How well do first-principles methods describe NiAs-type TiSe?

Volume. Calculations give 16.74 Å³/atom with vdW-DF3-opt1, 17.26 Å³/atom with PET-MAD-S 1.6 (machine-learned potential), 17.28 Å³/atom with MACE-MPA-0 (machine-learned potential), 17.27 Å³/atom with SevenNet-0 (machine-learned potential), 16.5 Å³/atom with HISS, 17.02 Å³/atom with r²SCAN+rVV10, 18.05 Å³/atom with r²SCAN, 16.1 Å³/atom with N12, 17.4 Å³/atom with BEEF-vdW, 17.23 Å³/atom with PET-OMat-S (machine-learned potential), 16.65 Å³/atom with HSE06, 16.16 Å³/atom with LDA, 17.24 Å³/atom with GGA-PBE and 16.48 Å³/atom with GGA-PBEsol. In the lab it is 17.06 Å³/atom (diffraction).

Lattice constant c. Calculations give 6.747 Å with r²SCAN and 6.82 Å with GGA-PBE. Experiment gives 6.205 Å (NiAs type) and 6.232 Å (NiAs type).

Lattice constant a. Calculations give 3.416 Å with GGA-PBE and 3.427 Å with r²SCAN. Experiment gives 3.572 Å (NiAs type), 3.56 Å (NiAs type (B8)), 3.575 Å (NiAs type) and 3.57 Å (hP4).